Calculated properties

Crystal, Symmetry, Case, Theory, Remark, Result, measured
spinel MgLu2Se4, -, -, r2SCAN+rVV10, -, "κ_lat along the a axis at room temperature from the phonon Boltzmann equation in r2SCAN 5.60 W/(m K); lattice thermal conductivity along the b axis at room temperature (BTE, r2SCAN) 5.60 W/(m K); lattice thermal conductivity along [001] at room temperature obtained by solving the BTE with r2SCAN force constants 5.60 W/(m K); thermal-conductivity-weighted median phonon mean free path at room temperature from r2SCAN BTE calculations 144.8 nm; κL (avg., isotopically pure, 300 K, r2SCAN-BTE) 5.67 W/(m K); fractional four-phonon contribution to the inverse lifetime of heat-carrying phonons at room temperature from Boltzmann transport theory at the r2SCAN level 10.0 %", -
Sr3N2, "Ia-3, No. 206", -, HISS, -, HISS-predicted energy gap 1.66 eV; computed HISS minimum direct gap minus fundamental gap 0.00 eV, -
LiFeMoO4Cl, P21/m, -, Boltzmann equation in the hybrid HSE06, -, "mean phonon Γ/ω (HSE06, 300 K) 18.2 %", -
In2Sc6N, "Fm-3m, No. 225", -, DFT (r2SCAN), the magnetic order is undecided, maximum atomic magnetic moment μ_max 0.16 Bohr magnetons; magnetic polarization J 0.14 T; absolute value of the spin polarization at EF 34 %; FM stabilisation energy against the most favourable competing order 3 meV per magnetic atom, -
Pd5BaGe3, "Cmcm, No. 63", -, "phonons alone in r2SCAN, at 300 K", -, electronic mean free path ℓ at room temperature calculated with r²SCAN 5.2 nm, -
SrIrGe3, I4mm, -, "Meep, on r2SCAN", -, dense L/S contrast of the mask 93.0 %; reticle-induced offset in best focus between two pitches 9.5 nm, -
Bi2SnZn, "I-42d, No. 122", -, r2SCAN+rVV10, "only rough, in a semimetal", ratio of the second-largest to the largest principal plasma energy 1, -
Ga5La3O12, "Ia-3d, No. 230", -, HSE06+D3, -, V/N 12 Å3/atom, -
CdBi2, I4122, -, r2SCAN+rVV10, -, crystallographic density Dx 8.64 g/cc; E_compound − E_competing phases 67 meV atom⁻¹; energy of cohesion 2.07 eV per atom; density of states at the Fermi energy 0.07 per eV per atom, -
ZnAl4, R-3m, -, DFT (r2SCAN), -, K0 92 GPa, -
Sb4As2Se3, C2/m, -, r2SCAN+rVV10, -, crystallographic density Dx 5.83 g/cc; E_compound − E_competing phases 76 meV atom⁻¹; energy of cohesion 2.91 eV per atom; density of states at the Fermi energy 0.04 per eV per atom, -
Ti4BaO9, "Pmmn, No. 59", "temperature: 300, mass of: Ba, mass: 55.0", "Boltzmann equation in r2SCAN, with Ba's mass set to 55", -, "Tr(κph)/3 at room temperature from the phonon Boltzmann equation at the r2SCAN level, with one atomic species assigned a different mass 2.57 W/(m K); lattice thermal conductivity along the most conductive direction at room temperature (BTE, r2SCAN, atomic mass of one element changed) 3.78 W/(m K); smallest principal component of the lattice thermal conductivity tensor at room temperature from the Boltzmann transport equation with r²SCAN and a modified mass for one element 1.79 W/(m K); κ_lat anisotropy ratio (max/min) at room temperature from the r2SCAN phonon BTE with mass substitution on a single element 2.11; isotopically pure average lattice thermal conductivity at room temperature (r2SCAN, BTE, one element's mass changed) 2.58 W/(m K); mean fractional linewidth ⟨Γ/ω⟩ at room temperature from the phonon BTE (r2SCAN, one element assigned a different mass) 4.17 %", -
Mo3Si4(110) surface, "I4/mmm, No. 139", -, DFT (r2SCAN), -, γ_surf 2.2 J/m^2, -
AlGeSe, "R-3m, No. 166", -, "G0W0 from r2SCAN, with spin-orbit coupling where it matters, at 300 K", -, hole DOS effective mass (G0W0) 0.67 m_e, -
PtTi3N, "R-3c, No. 167", -, "PBEsol, harmonic", -, PBEsol frequency of the lowest zone-center optical mode (imaginary given as negative) -24 cm⁻¹; highest zone-centre vibrational frequency in PBEsol neglecting LO–TO splitting 645 cm⁻¹; PBEsol-calculated frequency of the lowest-lying cell-doubling phonon (negative for an unstable mode) 64 cm⁻¹; most negative imaginary-mode wavenumber calculated with the PBEsol functional (0 if none) -24 cm⁻¹; PBEsol highest phonon frequency ω_max 645 cm⁻¹, -
Ag5In2Cl12, P-1, -, DFT (r2SCAN), -, crystallographic density Dx 4.13 g/cc; E_compound − E_competing phases 46 meV atom⁻¹; energy of cohesion 2.74 eV per atom, -
Sn3Ru4Sc, "I4/mmm, No. 139", -, "phonons alone in r2SCAN, at 300 K", -, electronic mean free path ℓ at room temperature calculated with r²SCAN 44.9 nm, -
HfSeS, P3m1, -, r2SCAN+D4, -, crystallographic density Dx 6.61 g/cc; E_compound − E_competing phases 2 meV atom⁻¹, -
Ga2SrGe2O8, "P2_1/c, No. 14", -, hybrid DFT (HSE06), -, computed energy band gap 5.2 eV, -
Ca3TeO6, P21/c, -, G0W0 with the Bethe-Salpeter equation (from r2SCAN), "estimated for the indirect exciton, with the direct one at 5.39 eV", computed Eg^opt (G0W0+BSE) 5.07 eV, -
VInO4-III(112) surface, -, -, DFT (r2SCAN), -, γ_surf 0.8 J/m^2, -
SrCd4O5, I4/m, -, DFT (r2SCAN), -, formation energy from the elements -1.6 eV per atom, -
Ga2Te3, Cc, -, "r2SCAN, of the electrons alone, at long wavelengths", -, optical anisotropy Δn 0.159; refractive index n 3.104, -
rock salt BiDy, -, -, DFT (r2SCAN), -, ratio of the second-largest to the largest principal plasma energy 1; solar absorptivity of a planar surface 58 %; visible light transmittance of a film 10 nm thick 32 %; plasmonic quality factor −ε1/ε2 at 532 nm 0.00; reflectance R at λ = 532 nm 41 %; difference in %R between polarizations (λ = 532 nm) 0 points, -
Bi2OSe2, P4/nmm, "temperature: 900, bands: hse06, carriers: holes, doping: 19", phonons at Γ and the response to a field (r2SCAN+rVV10), -, ħω_po 21 meV, -
AgBTe2, I-42d, -, DFT (r2SCAN), -, V/N 24 Å3/atom, -
La4Se7S, "P1, No. 1", -, Boltzmann equation in r2SCAN, -, "r2SCAN BTE coherent share of κ_lat at room temperature 9.76 %; r2SCAN Boltzmann-transport lattice thermal conductivity anisotropy (highest/lowest direction) at room temperature 1.17; lattice thermal conductivity along the least conductive direction at room temperature (r2SCAN) 1.69 W/(m K); mean ratio of phonon line width to phonon frequency at room temperature (DFT-BTE, r2SCAN) 1.72 %; mean κ_lat at room temperature obtained by solving the phonon Boltzmann equation with r2SCAN force constants 1.86 W/(m K)", -
GaMnO3F, "Imma, No. 74", -, r2SCAN+U+rVV10, -, formation energy from the elements -2.1 eV per atom, -
Zn3MgO4, "Cm, No. 8", -, hybrid DFT (HSE06), -, computed Eg^dir 3.10 eV, "Mg0.25Zn0.75O (alloy, wurtzite, P63mc): band gap = 3.8 eV (film, 300 K, optical absorption)"
CdNiLa, "Cmcm, No. 63", -, DFT (r2SCAN), -, formation energy from the elements -0.3 eV per atom, -
Mg2GeO4, "Cmc2_1, No. 36", -, r2SCAN0, -, formation energy from the elements -2.5 eV per atom, -
Sr3Nb6O11, P-3m1, -, r2SCAN+rVV10, -, V/N 14 Å3/atom, -